Computed values

With G0W0 with spin-orbit coupling, we obtain for As2O5 [P41212] a calculated E_gap of 4.7 eV.

Calculations on Ba3F5LiTe [#129] with HSE06 hybrid DFT yield a calculated E_gap of 3.5 eV.

Calculations on C5Hf2WZr2 [#194] with r2SCAN meta-GGA yield a calculated E_gap of 0.0 eV.

Calculations on O11Se3V2 [#14] with HSE06 hybrid DFT yield a calculated E_gap of 3.3 eV.

Calculations on LaAuSe [P63/mmc] with HSE06 hybrid DFT yield a calculated E_gap of 0.0 eV.

With HSE06 hybrid DFT, we obtain for Mg5O7Zn2 [#166] a calculated E_gap of 4.4 eV.

With HSE06 hybrid DFT, we obtain for ordered Na0.5Li0.5SnN [#31] a calculated E_gap of 1.8 eV.

With HSE06 hybrid DFT, we obtain for MgZnTaN3 [Cc] a calculated E_gap of 4.0 eV.

Calculations on Ba7CoFe3LaS16 [#6] with HSE06 hybrid DFT yield a calculated E_gap of 0.0 eV.

Calculations on ordered CuGaAl2Te0.5S4.5 [#1] with HSE06 hybrid DFT yield a calculated E_gap of 2.7 eV.

With HSE06 hybrid DFT, we obtain for ordered Ga0.5Al0.5CrO3 [#146] a calculated E_gap of 4.6 eV.

With r2SCAN meta-GGA, we obtain for PdSi9 [#166] (non-spin-polarized) a calculated E_gap of 0.0 eV.

Calculations on O16Ru8Sr3 [#2] with r2SCAN meta-GGA yield a calculated E_gap of 0.0 eV.

With HSE06 hybrid DFT, we obtain for AsB2P [#65] a calculated E_gap of 1.1 eV.

With r2SCAN meta-GGA, we obtain for ordered In0.2Al0.8N [#4] a calculated E_gap of 3.4 eV. In experiments on In0.2Al0.8N (alloy, P63mc), the band gap is 4.44 eV (film, in the basal plane, 300 K, spectroscopic ellipsometry).

Calculations on Hg4Mg11PdTe16 [#121] with HSEsol yield a calculated E_gap of 0.8 eV.

Calculations on B18Li3Ti8 [#187] with r2SCAN+rVV10 yield a calculated E_gap of 0.0 eV.

With r2SCAN meta-GGA, we obtain for Ca9H16O18 [#12] a calculated E_gap of 3.8 eV.

With HSE06 hybrid DFT, we obtain for GeO2 (germania) [#141] a calculated E_gap of 4.6 eV. Experimentally, GeO2 (rutile, P42/mnm) has a band gap of 4.68 eV (10 K, optical absorption).

Calculations on IrN6F [Pnma] with HSE06 hybrid DFT yield a calculated E_gap of 1.3 eV.

Calculations on CuGaOS [#14] with HSE06 hybrid DFT yield a calculated E_gap of 1.2 eV.

Calculations on GaRh12Sb11Se12 [P3] with HSE06 hybrid DFT yield a calculated E_gap of 0.0 eV.

Calculations on CsCu4P2Pd2 [#123] with r2SCAN meta-GGA yield a calculated E_gap of 0.0 eV.

Calculations on Cs2F5GdHNa [#156] with HSE06 hybrid DFT yield a calculated E_gap of 5.2 eV.

With HSE06 hybrid DFT, we obtain for Al4As4PtZn [#82] a calculated E_gap of 1.4 eV.

With r2SCAN+rVV10, we obtain for LaNbO4 (lanthanum niobate) [#14] a calculated E_gap of 3.7 eV. Experiment gives LaNbO4 (monoclinic fergusonite, C2/c) a band gap of 4.35 eV (powder, UV-vis diffuse reflectance).

Calculations on AuN2Pa [#166] with HSE06 hybrid DFT yield a calculated E_gap of 2.6 eV.

With an optimally tuned hybrid, we obtain for antifluorite potassium sulphide a calculated E_gap of 4.9 eV.

With HSE06 hybrid DFT, we obtain for S3SeSnSr3 [#160] a calculated E_gap of 1.7 eV.

With PBE0, we obtain for Zn(IO3)2 [P21] a calculated E_gap of 5.7 eV. When it is measured, the band gap is 3.9 eV (powder, optical absorption edge).

With r2SCAN+rVV10, we obtain for HfLiS6ScZr [#5] a calculated E_gap of 1.4 eV.

With HSE06 hybrid DFT, we obtain for LiInGeSe4 [I-4] a calculated E_gap of 2.9 eV.